Computed values

rVV10 predicts that CaInSCl [R3m] has a calculated smallest direct gap of 2.631 eV.
In experiments on unstrained CaO (NaCl type, Fm-3m), the smallest direct gap is 6.88 eV (single crystal, 2 K, direct gap at X point). HSE06 gives rock salt quicklime (+0.8% [110] uniaxial strain) a calculated smallest direct gap of 5.706 eV.
HSE06 gives Pb₂SnS₃ [P2₁/m] a calculated smallest direct gap of 0.253 eV.
RS-DDH predicts that Zn₂AsBr [I-42d] has a calculated smallest direct gap of 2.348 eV.
DD-RSH-CAM predicts that Al₆Si₅ [R-3c] (biaxial ε∥ = -2.4%, (0001) plane) has a calculated smallest direct gap of 1.000 eV.
In experiments on In2S3 (β, I41/amd), the smallest direct gap is 2.03 eV (300 K, optical). TASK predicts that indium(III) sulfide [I4₁md] has a calculated smallest direct gap of 3.228 eV.
HSE06 gives Al₂NP [R3m] (at a pressure of 2.5 GPa) a calculated smallest direct gap of 0.327 eV.
HISS+SOC predicts that SrAs3 [C2/m] (on the lattice of BaAs3) (remark: doubtful) has a calculated smallest direct gap of 0.405 eV.
B3LYP+SOC gives Cd5ZnSe6 [P3m1] (on the lattice of Cd5ZnS6) a calculated smallest direct gap of 1.951 eV.
optB86b-vdW predicts that fluorine [C2/m] (at a pressure of 3 GPa) has a calculated smallest direct gap of 1.849 eV.
PBEsol predicts that NaSbTi₂O₆ [C2/m] has a calculated smallest direct gap of 1.928 eV.
Measurements on unstrained GeO2 (rutile, P42/mnm) find a band gap of 4.68 eV. revM06 predicts that alpha-cristobalite germania ((100)-plane biaxial strain: -1.5%, cell clamped out of plane) has a calculated smallest direct gap of 7.640 eV.
HSE06 predicts that LiTiPtAl [F-43m] has a calculated smallest direct gap of 2.152 eV.
B3LYP predicts that SnSi₂ [I-4m2] (biaxial ε∥ = -1%, (001) plane) has a calculated smallest direct gap of 1.542 eV.
LDA predicts that SbAsV₂O₈ [P2] has a calculated smallest direct gap of 2.276 eV.
SOGGA11 predicts that spinel cadmium indate (biaxial ε∥ = +2.4%, (111) plane) has a calculated smallest direct gap of 1.545 eV.
Experimentally, YNbO4 (C2/c) has a band gap of 4.4 eV (transmittance). mTASK predicts that T-yttrium niobate has a calculated smallest direct gap of 5.307 eV.
HISS predicts that Cu₂InAlS₂Se₂ [P1] has a calculated smallest direct gap of 2.391 eV, a hole effective mass mh* harmonically averaged over directions of 0.516 mₑ, a Voigt–Reuss–Hill shear modulus of 30.48 GPa, a Hill Young's modulus EH of 79.96 GPa, a Poisson's ratio (Hill) of 0.312 and a longitudinal sound velocity vl (polycrystalline) of 4.839 km s⁻¹.
AM05 predicts that K₃CuC₄N₄ [R3c] has a calculated smallest direct gap of 4.212 eV.
r2SCAN predicts that CuAgIn2Se2Te2 [P1] (+0.75% shear strain between [010] and [100]) has a calculated smallest direct gap of 0.274 eV.
In the lab, unstrained InCuS2 (chalcopyrite, I-42d) shows a band gap of 1.53 eV. DD-RSH-CAM gives InCuS₂ [P3m1] (cell parameters taken from YCuS₂) a calculated smallest direct gap of 1.383 eV.
HSE06 gives Cd₃HgS₂Te₂ [R3m] a calculated smallest direct gap of 0.490 eV and a hole effective mass mh* harmonically averaged over directions of 0.191 mₑ.
In the lab, Sb2Se3 (Pnma) shows a smallest direct gap of 1.22 eV. HSE06 predicts that antimony triselenide [R-3c] has a calculated smallest direct gap of 1.250 eV.
HSE06 gives cesium hexachloroantimonate [R-3] (biaxial ε∥ = +2.4%, (0001) plane) a calculated smallest direct gap of 3.393 eV.